{"compound": "Cl4CuRb2", "space_group": "Cmce", "expt.": "a = 15.54 Å (295 K, neutron powder diffraction, on the paper's own axes)", "method": "r2SCAN0", "a [Å]": 15.626, "lattice parameter b [Å]": 7.162, "c [Å]": 7.162}
{"compound": "monoclinic Nd2O7Ti2", "space_group": "P2_1", "expt.": "a = 7.67, b = 5.46, c = 12.99 Å (on the paper's own axes)", "method": "revPBE+D3", "a [Å]": 7.671, "lattice parameter b [Å]": 5.490, "c [Å]": 13.115, "angle β between lattice vectors a and c [degrees]": 98.51}
{"compound": "NaBrO3", "space_group": "P213", "expt.": "a = 6.71 Å (gamma-irradiated to 14.84 Mrad, X-ray symmetric focusing camera)", "method": "BLYP", "a [Å]": 6.903}
{"compound": "Ba2O15P5Rb", "space_group": "Pc", "method": "r2SCANh", "a [Å]": 8.699, "lattice parameter b [Å]": 7.325, "c [Å]": 13.917, "angle β between lattice vectors a and c [degrees]": 128.46}
{"compound": "orthorhombic InLaO3", "expt.": "a = 5.933, b = 8.22, c = 5.712 Å (powder XRD, on the paper's own axes)", "method": "r²SCAN", "a [Å]": 5.950, "lattice parameter b [Å]": 8.251, "c [Å]": 5.735}
{"compound": "Cr5Ge3", "space_group": "I4/mcm", "expt.": "a = 9.427, c = 4.786 Å (D8m)", "method": "revPBE+D3", "a [Å]": 9.198, "c [Å]": 4.638}
{"compound": "SiU3", "space_group": "I4/mcm", "expt.": "a = 6.03, c = 8.7 Å (SiU3 type)", "method": "r2SCAN+D3", "a [Å]": 5.928, "c [Å]": 8.503}
{"compound": "1T-GeI2", "expt.": "a = 4.249, c = 6.833 Å (hexagonal, single crystal)", "method": "HSE06+D3", "a [Å]": 4.175, "c [Å]": 6.716}
{"compound": "orthorhombic BaI2", "space_group": "Pnma", "expt.": "a = 8.922, b = 5.304, c = 10.695 Å (quoted from Brackett et al., on the paper's own axes)", "method": "LAK", "a [Å]": 9.082, "lattice parameter b [Å]": 5.438, "c [Å]": 10.900}
{"compound": "elpasolite AgCl6Cs2In", "expt.": "a = 10.47 Å (cubic double perovskite (elpasolite), 300 K, powder XRD)", "method": "GGA-PBEsol", "a [Å]": 10.385}
{"compound": "cubic spinel Ga2O4Zn", "expt.": "a = 8.32 Å (spinel)", "method": "revTPSS", "a [Å]": 8.391}
{"compound": "stannite Cu2GeSe4Zn", "space_group": "I-42m", "expt.": "a = 5.62, c = 11.06 Å (stannite)", "method": "r2SCANh", "a [Å]": 5.573, "c [Å]": 11.189}
{"compound": "AuI", "space_group": "P4_2/ncm", "expt.": "a = 4.35, c = 13.73 Å (tetragonal, powder)", "method": "GGA-PBE", "a [Å]": 4.641, "c [Å]": 14.664}
{"compound": "chalcopyrite AgInSe2", "expt.": "a = 6.09 Å (298 K)", "method": "HSE06+D3", "a [Å]": 6.075, "c [Å]": 11.679}
{"compound": "tetragonal BiOI", "space_group": "P4/nmm", "expt.": "a = 4.02, c = 9.16 Å (E0_1 type)", "method": "GGA-PBEsol", "a [Å]": 3.978, "c [Å]": 9.312}
{"compound": "RbBO2", "space_group": "R-3c", "expt.": "a = 13.157, c = 7.743 Å (293 K, diffraction)", "method": "revPBE+D3", "a [Å]": 13.354, "c [Å]": 7.763}